DFT results

CdZn5Se5Te (No. 8) by r²SCAN => ΔH_f -0.8 eV/atom
GeSb2Te4 (GST124) (No. 160), atomically thin sheet, number of layers: 2 by rev-vdW-DF2 (remark: doubtful) => WF 5.3 eV
WReS3Te (No. 11), atomically thin sheet, number of layers: 3 by rVV10 => cleavage energy 0.5 J m-2
alpha-lead fluoride, (010) face, thickness t = 5.8 Å by GGA-PBEsol => mean NN distance 2.365 Å, slab thickness between the outermost nuclei 3.876 Å, closest atom–atom distance 2.292 Å
Hf2CN (No. 123) by WC (remark: doubtful: it includes the strain energy of another functional's geometry) => energy relative to the composition-weighted average of HfN and HfC in their Fm-3m forms -63.17 meV per atom
ordered Ga1.5Al0.5O3 (No. 8), neutral aluminum antisite on the gallium site (site 1 of 3), 30-atom supercell, referenced to the pure elements by GGA-PBE => energy of formation -2.9 eV
Zn3Si2GeP6 (P31m) by PBE+D3(BJ) (remark: doubtful: the average over energy may be far from the value at the Fermi level itself, and can even change the other way) => D(E) averaged from about 0.4 eV below to about 0.4 eV above E_F 0.190 states/eV per atom
In5GaP6 (No. 6), germanium atom occupying an indium lattice site (site 1 of 5), 1 out of 10 by DFT-LDA => substitutional energy 1.0 eV
HfSnSe2Te2 (Pm) by DFT-LDA => D(E) averaged from about 0.2 eV below to about 0.2 eV above E_F 0.269 states/eV per atom
ZnSiP2 (zinc silicon phosphide) (No. 156), (11-20) face, thickness t = 5.7 Å by GGA-PBE => WF 5.4 eV
YScN2 (C2/m) by GGA-PBEsol => lattice parameter a 10.94 Å, b lattice parameter 3.300 Å, unit cell dimension c 5.731 Å, crystallographic density D_x 5.281 g cm⁻³, mean NN distance 2.282 Å, β angle of the conventional unit cell 100.1 degrees
Bi2Sb2SeTe5 (No. 12), atomically thin sheet, number of layers: 2 by PBE+D3(BJ) => ionization potential (IP) 4.8 eV
Mo2S2SeTe (No. 156), bismuth atom occupying a tellurium lattice site, 1 out of 4 by PBE+D3(BJ) => lattice parameter a 3.240 Å, unit cell dimension c 12.78 Å, average distance from the dopant site to its 3 nearest neighbors 2.890 Å, change in average atomic volume 0.067 %
SnGe7 (R3m), Sb substituting for Ge (site 6 of 7), 1 in 28 by GGA-PBEsol (remark: doubtful) => D(E) averaged from about 0.4 eV below to about 0.4 eV above E_F 0.134 states/eV per atom
MgZn2Te3 (No. 44), (100) face, thickness t = 6.5 Å by r²SCAN => theoretical E_g 2.2 eV
ZrWO4 (F222) by GGA-PBE => cell volume per atom 13 Å³ per atom
AgCuZn3 (P3m1), (11-20) surface, 8.5 Å film by DFT-LDA => WF 4.3 eV
Ge3Si11 (No. 160), neutral germanium vacancy (next to 4 Ge), supercell of 42 atoms, under germanium-rich conditions by MACE-MPA-0 (machine-learned potential) => energy of formation 1.7 eV
Bi2Sb2Se3Te3, neutral Te vacancy (next to 3 Sb) in a sheet, 20-atom cell, from the pure elements by MACE-MPA-0+D3(BJ) (machine-learned potential) => energy of formation 1.0 eV
ordered GaSe0.5S0.5 (No. 156), neutral sulfur antisite on the selenium site (site 1 of 2), 32 atoms per supercell by r2SCAN+D3(BJ) => theoretical largest energy gap near the Fermi level 1.582 eV, theoretical HOMO-LUMO gap 1.582 eV
ordered Si0.5Ge0.5 (No. 119), (100) face, slab thickness 5.9 Å, H-passivated by PBE0@PBE => ionization potential (IP) 5.4 eV
TiNbMo2 (No. 44), (010) face, thickness t = 8.8 Å by GGA-PBE (remark: doubtful: it includes the strain energy of another functional's geometry) => specific surface energy 2.4 J m-2
RuNiSi4 (No. 123), (101) face, thickness t = 9.5 Å by r²SCAN => WF 5.1 eV
zinc-blende GaP (F-43m) by rSCAN => cell volume per atom 21 Å³ per atom; vs experimental value: volume 20.24 Å³/atom (diffraction)